Simulation summary

wurtzite magnesia [P63mc, No. 186], biaxially strained by +2.25% in the (0001) plane; GGA-PBEsol (remark: doubtful: it relaxed to a cell whose proportions differ from the given one's by over 8%); lowest Γ-point phonon frequency excluding acoustic modes (imaginary reported as negative) 257.6 1/cm; one-third of the trace of the high-frequency dielectric tensor 3.031; long-wavelength index of refraction (isotropic average) 1.741; birefringence (ne − no) 0.037 [experiment: unstrained MgO (Fm-3m): electronic permittivity = 3 (from n squared); unstrained MgO (periclase, Fm-3m): refractive index = 1.735 (at 589 nm)]
GST124, two-dimensional structure, in-plane strain: +1%, biaxial; GGA-PBE (remark: doubtful: the gap is so narrow that the bands may be inverted); electron effective mass m* 0.09 mₑ
trigonal tellurium; r²SCAN+rVV10; average volume per atom 34.3 Å³ per atom [experiment: volume = 33.77 Å³/atom (diffraction)]
Ti2ZrBa3O9 [Cmm2, No. 35], biaxially strained by +0.8% in the (100) plane; r²SCAN (remark: doubtful); hole eff. mass (directional harmonic avg.) 1.290 mₑ